Crystal & Symmetry & Case & measured & Method & Result \\
\hline
orthorhombic Hf3AlN & Cmcm, No. 63 & - & Hf3AlN (phase not stated): shear modulus = 100 GPa (ceramic), Young's modulus = 246 GPa (ceramic) & r2SCAN+rVV10 & shear modulus of elasticity 110 GPa; Young's modulus 270 GPa \\
rhombohedral AlGeSe & R-3m, No. 166 & - & - & r2SCAN meta-GGA & e-ph coupling parameter for 0.05 doped holes per atom using the r²SCAN functional 0.415; logarithmic average frequency of the Eliashberg function α²F(ω) from r2SCAN with 0.05 doped holes per atom 13.4 meV; superconducting critical temperature Tc at a hole doping of 0.05 per atom (anisotropic theory, r2SCAN) 0.8 K; SC transition temperature (r2SCAN, hole-doped, 0.05 h⁺/atom) 0.6 K \\
orthorhombic Cr3AlB4 & Pmmm, No. 47 & - & - & r2SCAN meta-GGA & density ρ 5.38 g/cc; E_compound − E_competing phases -4 meV per atom; cohesive energy (E_coh) 5.23 eV atom⁻¹; DOS at the Fermi level 0.20 per eV per atom \\
RhSbS & P213 & - & - & HSE06 with spin-orbit coupling where it matters, at 300 K & HSE06 hole DOS mass 1.31 m₀ \\
tetragonal Ca5GeSi2 & I4/mcm, No. 140 & - & - & r2SCAN meta-GGA & density ρ 2.52 g/cc; E_compound − E_competing phases -3 meV per atom; cohesive energy (E_coh) 3.59 eV atom⁻¹; DOS at the Fermi level 0.23 per eV per atom \\
monoclinic SrFeSbO5 & C2/c, No. 15 & - & - & derived from displacements and Berry phases for the dielectric response (r2SCAN+U) & lowest IR-active phonon frequency 70 cm-1 \\
orthorhombic Cs2Mg3Te4 & Ibam, No. 72 & - & - & r2SCAN+rVV10 & cell volume per atom 37.4 Å^3/atom \\
spinel ZnGa2O4 & Fd-3m & temperature: 300 & thermal conductivity = 22.1 W/(m K) (single crystal, 295 K, laser flash diffusivity) & Boltzmann equation in the hybrid HSE06 & HSE06-BTE ⟨κl⟩ at 300 K 23.32 W/(m·K); lattice contribution to the thermal conductivity at 300 K, minimized over direction (Boltzmann equation, HSE06 hybrid functional) 23.32 W/(m·K); lattice thermal conductivity anisotropy ratio κ_max/κ_min at 300 K (BTE, HSE06) 1.00; mean frequency-normalised phonon linewidth at 300 K from HSE06 Boltzmann transport 1.59 %; proportion of lattice thermal conductivity due to interband phonon tunnelling at 300 K (Boltzmann transport, HSE06) 3.15 % \\
orthorhombic ZnSnAsP & I2_12_12_1, No. 24 & - & - & HSE06 hybrid DFT & calculated Eg 1.20 eV \\
orthorhombic CaMnSnO4 & Pmc2_1, No. 26 & - & - & r2SCAN+U & calculated Eg 2.18 eV \\
Cs3SbS3 & P213 & - & - & r2SCAN+rVV10 & density ρ 3.84 g/cc; E_compound − E_competing phases -84 meV per atom; cohesive energy (E_coh) 3.24 eV atom⁻¹ \\
hexagonal CrN2 & P6_3/mmc, No. 194 & - & - & r2SCAN meta-GGA & density ρ 5.69 g/cc; E_compound − E_competing phases 235 meV per atom; cohesive energy (E_coh) 4.70 eV atom⁻¹ \\
trigonal HfVBr6 & P-31m, No. 162 & - & - & r2SCAN+U & density ρ 4.49 g/cc; E_compound − E_competing phases 9 meV per atom \\
tetragonal MnCo2Ga3 & P4/mmm, No. 123 & - & - & r2SCAN meta-GGA & magnetic moment per atom 0.00 μ_B/atom \\
cubic NaHg12 & Im-3, No. 204 & - & - & r2SCAN meta-GGA & magnetic moment per atom 0.00 μ_B/atom \\
orthorhombic BaMg4Ag & Pmma, No. 51 & (211) facet & - & r2SCAN meta-GGA & E_surf 0.64 J m-2 \\